DFT results

Ag1 B1 Cd1 Hg1 Se4 [I$\bar{4}$], +2% uniaxial strain parallel to [100] by DFT-r2SCAN -> theoretical electronic band gap 0.26 eV
ZrTiTa12W2 [Fm-3], +3% uniaxial strain along [110] by AM05 -> theoretical electronic band gap 0.00 eV
Ga1 Hf3 N2 [Immm] by SOGGA -> theoretical electronic band gap 0.00 eV
COSe [R3m], +3% biaxial strain in the (10-10) plane by rVV10 -> theoretical electronic band gap 3.64 eV
Ag2 Ga1 Pd4 Zn1 [P4/mmm], at the lattice parameters of Pd$_{4}$Ag$_{2}$ZnHg by DFT-HSE06 -> theoretical electronic band gap 0.00 eV
Au2AgPd7Sn2 [Cm] by HSE03+SOC -> theoretical electronic band gap 0.00 eV
CsKInBi [R3m], at 1 GPa by HSE12s -> theoretical electronic band gap 0.64 eV
cubic ScPb2TaO6 [Fm-3m] by DFT-HSE06 -> theoretical electronic band gap 3.67 eV
Au1 Cu1 S1 [Cmcm] by HSE03 -> theoretical electronic band gap 0.58 eV
Ag1 Pd3 Sc2 [P4mm], (001) in-plane biaxial strain of +1% by DFT-PBEsol -> theoretical electronic band gap 0.00 eV
Mg1 S3 Sr2 [P$\bar{3}$m1] by DD-PBE0 -> theoretical electronic band gap 3.73 eV
Al3 Ga1 P2 Sb2 [Amm2], -3% uniaxial strain parallel to [001] by DFT-HSE06 -> theoretical electronic band gap 1.13 eV
C$_{18}$H$_{22}$Al$_{2}$O$_{4}$Se$_{2}$ [P$\bar{1}$], at p = 1 GPa by HSE06+D3 -> theoretical electronic band gap 4.69 eV
Al4 Ca1 N8 Sr1 Zn4 [P1] by DFT-HSE06 -> theoretical electronic band gap 3.10 eV
Al1 Ga1 P1 Ta6 [P$\bar{6}$] by HSEsol -> theoretical electronic band gap 0.00 eV
Cd3 S1 Se3 Zn1 [P3m1] by DFT-HSE06 -> theoretical electronic band gap 1.57 eV
Nb1 O6 Ta3 [P$\bar{1}$], +2.4% uniaxial strain parallel to [100] by DFT-HSE06 -> theoretical electronic band gap 0.91 eV
Pt2 Si1 [P6$_{3}$/mmc] by DFT-PBEsol -> theoretical electronic band gap 0.00 eV
Ge2 Ni7 Si2 [P3m1], at p = 3 GPa by WC -> theoretical electronic band gap 0.00 eV
Mn1 O6 Pb1 W1 [P312], two-up, two-down spin sequence by HSE12s -> theoretical electronic band gap 1.93 eV
Co1 Rh3 Ru4 [Pm] by BEEF-vdW -> theoretical electronic band gap 0.00 eV
primitive-mixed CuAu Ag$_{2}$ZnSnS$_{4}$, ordered, space group P$\bar{4}$2m, 67% unlike pairs by r²SCANh -> theoretical electronic band gap 1.27 eV
Cd3 Mg1 Se4 [C2/m], +3% strain along the [100] axis, no transverse cell relaxation by DFT-HSE06 -> theoretical electronic band gap 0.64 eV
Ga1 In1 O3 [Cmc2$_{1}$] by HSE06+D3 -> theoretical electronic band gap 3.44 eV; vs experiment: Ga1 In1 O3 (β-Ga2O3 type, C2/m): band gap 3.3 eV (approximate)
Cd1 Hg1 Mg1 Te4 Zn1 [Pmm2], -1% uniaxial strain parallel to [010] by DFT-HSE06 -> theoretical electronic band gap 1.45 eV
Mg2CuAlSe4 [I-42m] by SCAN -> theoretical electronic band gap 1.91 eV
As3 Cs1 Hg2 Mg2 [Pmmm] by DFT-PBEsol -> theoretical electronic band gap 0.00 eV
Ag3 La2 Ni1 [Pmm2] by DFT-HSE06 -> theoretical electronic band gap 0.00 eV
Ni1 Te2 [R$\bar{3}$m] by HSE12s -> theoretical electronic band gap 0.00 eV; vs experiment: Ni1 Te2 (P-3m1): band gap 0 eV (a metal, no gap)
PtS2F2 [C2/m] by optB88-vdW -> theoretical electronic band gap 0.00 eV
Ba2Al2O5 [P4/mmm] by DFT-HSE06 -> theoretical electronic band gap 2.69 eV
Al6 Pd1 [P4/mmm] by HSE12s+SOC -> theoretical electronic band gap 0.00 eV